As measured, LaSF (P4/nmm) has a band gap of 2.71 eV (powder, diffuse reflectance). When lanthanum sulfofluoride (#166) is calculated with hybrid DFT (HSE06), the computed min. direct gap is 4.080 eV.
We ran DFT-PBEsol on In4NP2Bi (#156) and found that its isotropic shear modulus μ (Hill approximation) is 16.90 GPa, its E_VRH is 46.32 GPa, its c11 is 83.54 GPa, its c12 is 46.29 GPa, its c13 is 42.87 GPa and its c33 is 108.0 GPa.
When chalcopyrite MgSiSb2 is calculated with r2SCAN+rVV10, the E_f is -0.09 eV atom⁻¹.
When CuY3N (Pm-3m) is calculated with HSEsol (remark: without LO-TO splitting), the ω_max(Γ) is 378 cm^-1.
When AlGa2InP4 (#115) (biaxial ε∥ = +1%, (001) plane) is calculated with PBEsol on HSE06 bands + SOC, the directionally averaged hole mobility at 300 K is 141.4 cm2/V·s and the ⟨μh⟩ in the strained plane (300 K) is 146.3 cm2/V·s.
We ran DFT-PBEsol on InGa2NAs2 (#8) and found that its density of electronic states g(E) within roughly 0.4 eV on either side of the Fermi level is 0.092 states/eV per atom and its Γ-point frequency of the computational cell's topmost phonon branch is 554.8 cm^-1.
We ran v2-sregTM on Ca4GeTe5 (#79) (remark: doubtful) and found that its conduction-band effective mass is 0.40 m_0.
When WCu2Br6 (#148) is calculated with r2SCAN+rVV10, the E_f is -0.63 eV atom⁻¹.